{"formula": "MgVI₄", "sg": "R3̄m, No. 166", "case": "[112̄0] axis strained by +3.6%, remaining dimensions unchanged", "xc": "rVV10", "largest atomic spin magnetic moment [μB]": 2.792, "energy relative to the unstrained structure [meV atom⁻¹]": 6.734, "uniaxial stress (tension positive) [GPa]": 1.722}
{"formula": "Rb2CuBr3Cl", "sg": "Amm2", "case": "on the lattice of Rb2AgBr3Cl", "xc": "LDA+SOC", "largest atomic spin magnetic moment [μB]": 0.337, "maximum absolute site-resolved orbital moment m_orb [μB]": 0.010}
{"formula": "HfIrCo₄", "sg": "F4̄3m, No. 216", "xc": "r2SCAN", "largest atomic spin magnetic moment [μB]": 1.849}
{"formula": "MnZn₃Te₄", "sg": "P4̄2m, No. 111", "xc": "SCAN+rVV10", "largest atomic spin magnetic moment [μB]": 4.298}
{"formula": "In₂MnZnF₆", "sg": "Fm3̄m, No. 225", "case": "+2% equibiaxial strain in (110)", "xc": "r²SCAN+rVV10", "largest atomic spin magnetic moment [μB]": 4.422, "energy relative to the unstrained structure [meV atom⁻¹]": 3.549, "mean in-plane stress σ∥ (positive = tensile) [GPa]": 1.975}
{"formula": "CaMnBr₆", "sg": "C2, No. 5", "xc": "LDA+U", "largest atomic spin magnetic moment [μB]": 3.575}
{"formula": "Sr₂CrSbO₆", "sg": "C2/m, No. 12", "xc": "HISS", "largest atomic spin magnetic moment [μB]": 2.602, "experiment": "Sr2CrSbO6 (P-1): ordered moment 2.368 μB (for Cr, 2 K, neutron powder diffraction)"}
{"formula": "K₂MnCl₄Br₂", "sg": "I4/mmm, No. 139", "case": "+1.2% equibiaxial strain in (001)", "xc": "LDA", "largest atomic spin magnetic moment [μB]": 2.756}
{"formula": "CoC2N2S2", "sg": "C2/m", "case": "at 2 GPa", "xc": "HSE06", "largest atomic spin magnetic moment [μB]": 2.559, "experiment": "CoC2N2S2 (C2/m) at ambient pressure: ordered moment 3.02 μB (for Co, 1.5 K, neutron powder diffraction)"}
{"formula": "NaCeS2", "sg": "R-3m", "xc": "PBEsol+SOC", "largest atomic spin magnetic moment [μB]": 0.863, "maximum absolute site-resolved orbital moment m_orb [μB]": 0.668}
{"formula": "NaMnSb", "sg": "P4/nmm", "case": "-1.5% uniaxial strain along [100]", "xc": "HLE17", "largest atomic spin magnetic moment [μB]": 4.380, "experiment": "unstrained NaMnSb (P4/nmm): ordered moment 4.08 μB (for Mn, at 24 K, by neutron diffraction)"}
{"formula": "Cu2MnSiS3Te", "sg": "Cm", "xc": "optB86b-vdW", "remark": "not the ground state", "largest atomic spin magnetic moment [μB]": 4.136}
{"formula": "stannite Ag₂CoSnS₄", "case": "+1.6% biaxial (100) strain at constant perpendicular cell length", "xc": "r²SCAN+rVV10", "largest atomic spin magnetic moment [μB]": 2.462}
{"formula": "La6IrO12", "sg": "R-3", "xc": "HSE06", "largest atomic spin magnetic moment [μB]": 1.309}
{"formula": "ZnMnF6", "sg": "R-3", "xc": "PBEsol", "largest atomic spin magnetic moment [μB]": 2.489}
{"formula": "AgMnAlTe3", "sg": "P1", "xc": "HSE06", "largest atomic spin magnetic moment [μB]": 4.462}
{"formula": "RbCrS₂", "sg": "R3m, No. 160", "case": "-1% equibiaxial strain in (101̄0)", "xc": "revTPSS", "largest atomic spin magnetic moment [μB]": 2.993}
{"formula": "CrTiSi₃C₅", "sg": "P3m1, No. 156", "case": "-1% equibiaxial strain in (0001)", "xc": "PBEsol", "largest atomic spin magnetic moment [μB]": 1.657, "energy relative to the unstrained structure [meV atom⁻¹]": 3.078, "mean in-plane stress σ∥ (positive = tensile) [GPa]": -4.560}
{"formula": "AcCuF₆", "sg": "C2/m, No. 12", "xc": "r2SCAN", "largest atomic spin magnetic moment [μB]": 1.228}
{"formula": "tetragonal TmAgTe₂", "xc": "HSE06", "largest atomic spin magnetic moment [μB]": 1.970}
{"formula": "SrCoS2O8", "sg": "C2/m", "case": "on the lattice of BaCoS2O8", "xc": "PBEsol", "largest atomic spin magnetic moment [μB]": 2.554}
{"formula": "CoCr₂SnO₆", "sg": "R3, No. 146", "xc": "HSE06", "largest atomic spin magnetic moment [μB]": 2.663}
{"formula": "CaNi4O8", "sg": "R-3m", "case": "-1% uniaxial strain along [0001]", "xc": "r2SCAN", "largest atomic spin magnetic moment [μB]": 1.686, "energy relative to the unstrained structure [meV atom⁻¹]": 0.461, "uniaxial stress (tension positive) [GPa]": -1.234}
{"formula": "kusachiite (copper bismuth oxide)", "xc": "HSE06", "remark": "not the ground state", "largest atomic spin magnetic moment [μB]": 0.712, "experiment": "ordered moment 0.93 μB (for Cu, 1.5 K, neutron powder diffraction)"}
{"formula": "CoPt₃O₆", "sg": "Cmmm, No. 65", "case": "pressurized to 4 GPa", "xc": "LDA+U", "remark": "not the ground state", "largest atomic spin magnetic moment [μB]": 2.695}
{"formula": "VGeO4", "sg": "I-4", "case": "-3% uniaxial strain along [001]", "xc": "MS-PBEl", "largest atomic spin magnetic moment [μB]": 0.948}
{"formula": "VInPF₆", "sg": "P3, No. 143", "xc": "r2SCAN", "largest atomic spin magnetic moment [μB]": 2.299}
{"formula": "MoTlOCl4", "sg": "C2", "case": "+1.5% biaxial strain in the (100) plane", "xc": "optB86b-vdW+U", "largest atomic spin magnetic moment [μB]": 0.936}
{"formula": "AuCrO₂", "sg": "P6₃/mmc, No. 194", "xc": "HSE06", "remark": "not the ground state", "largest atomic spin magnetic moment [μB]": 2.645}
{"formula": "copper metasilicate", "sg": "Pmma, No. 51", "case": "-1% equibiaxial strain in (001)", "xc": "RS-DDH", "remark": "not the ground state", "largest atomic spin magnetic moment [μB]": 0.778}
{"formula": "manganese telluride", "sg": "P6₃mc, No. 186", "case": "keeping the CdTe lattice", "xc": "r2SCAN", "largest atomic spin magnetic moment [μB]": 4.701, "experiment": "unstrained MnTe (P63/mmc): ordered moment 4.62 μB (single crystal, for Mn, 2 K, single-crystal neutron diffraction)"}
{"formula": "Fe₃Cd", "sg": "Cmmm, No. 65", "xc": "WC", "remark": "doubtful: a reported test of magnetic order or of stability may not show what is said of it", "largest atomic spin magnetic moment [μB]": 2.551}